Calculated properties

In the lab, Cu2O (Pn-3m) shows a bulk modulus of 112 GPa (cuprite, simple cubic, quoted earlier experiment). r2SCAN predicts that cuprite Cu2O has a K_0 of 127 GPa.

r2SCAN gives triclinic YAg7F12 (space group P-1) an electric field gradient V_zz at Y of 7.06 ×10²¹ V/m² and an EFG asymmetry (Y) of 0.39.